Q: What does r2SCAN give for rhombohedral NO7Sc8 (R-3m)?
A: The mean atomic volume is 11.0 Å^3/atom.

Task: estimate the r2SCAN result for tetragonal AlCaO6SbZn (P4_2/n).
Answer: mean atomic volume 10.4 Å^3/atom

Task: estimate the r2SCAN result for tetragonal zinc germanium nitride (P-4m2).
Answer: mean atomic volume 11.3 Å^3/atom
In experiments on ZnGeN2 (Pna21), the volume is 11.40 Å³/atom (diffraction).

Task: estimate the r2SCAN result for rhombohedral Nb3O6Zr (R-3).
Answer: mean atomic volume 14.1 Å^3/atom

Task: estimate the HSE06 result for orthorhombic In2O9Y4 (Cmc2_1).
Answer: mean atomic volume 14.2 Å^3/atom

Q: What does r2SCAN+rVV10 give for Sn (Fm-3m)?
A: The mean atomic volume is 26.8 Å^3/atom.
Experimentally, Sn (I41/amd) has a volume of 27.06 Å³/atom (298 K, diffraction).

Task: estimate the r2SCAN result for orthorhombic scandium monogermanide (Cmcm).
Answer: mean atomic volume 19.1 Å^3/atom

Task: estimate the r2SCAN+rVV10 result for NaScS2 (R-3m).
Answer: mean atomic volume 19.8 Å^3/atom

Task: estimate the r2SCAN result for monoclinic CuMn2ReSi5 (Cm) (spin polarisation off).
Answer: mean atomic volume 11.7 Å^3/atom

Q: What does r2SCAN+rVV10 give for CsDyCdTe3 (Cmcm)?
A: The mean atomic volume is 36.8 Å^3/atom.

Task: estimate the r2SCAN result for monoclinic Ca3Ce3La7N13 (Cm).
Answer: mean atomic volume 17.4 Å^3/atom

Q: What does r2SCAN+rVV10 give for BiTiSbO6 (P312)?
A: The mean atomic volume is 12.9 Å^3/atom.

Q: What does r2SCAN give for orthorhombic BC11Li2 (Pmm2)?
A: The mean atomic volume is 8.8 Å^3/atom.

Q: What does HSE06 give for trigonal MgN2Zr (P3m1)?
A: The mean atomic volume is 12.6 Å^3/atom.

Task: estimate the r2SCAN result for CrVO4-type titanium orthosilicate.
Answer: mean atomic volume 10.9 Å^3/atom

Q: What does r2SCAN give for Ga2IrNb3O12 (P21/c)?
A: The mean atomic volume is 11.1 Å^3/atom.

Task: estimate the r2SCAN+rVV10 result for TlGaAl2As4 (I-42m).
Answer: mean atomic volume 24.2 Å^3/atom

Q: What does LDA give for tetragonal niobium diboride (I4_1/amd)?
A: The mean atomic volume is 8.9 Å^3/atom.

Q: What does r2SCANh give for K2AgAuS2 (C2/m)?
A: The mean atomic volume is 33.4 Å^3/atom.

Task: estimate the r2SCAN+rVV10 result for Bi4InS7 (Cm).
Answer: mean atomic volume 24.7 Å^3/atom

Q: What does r2SCAN give for rhombohedral O3TiV (R-3)?
A: The mean atomic volume is 10.3 Å^3/atom.

Q: What does r2SCAN give for GePS (Pnma)?
A: The mean atomic volume is 27.5 Å^3/atom.

Q: What does r2SCAN+U give for monoclinic Li2O3V (C2/c)?
A: The mean atomic volume is 10.0 Å^3/atom.

Task: estimate the r2SCAN+rVV10 result for monoclinic arsenic trisulfide (C2).
Answer: mean atomic volume 24.0 Å^3/atom
Experimentally, As2S3 (P21/c) has a volume of 23.14 Å³/atom (diffraction).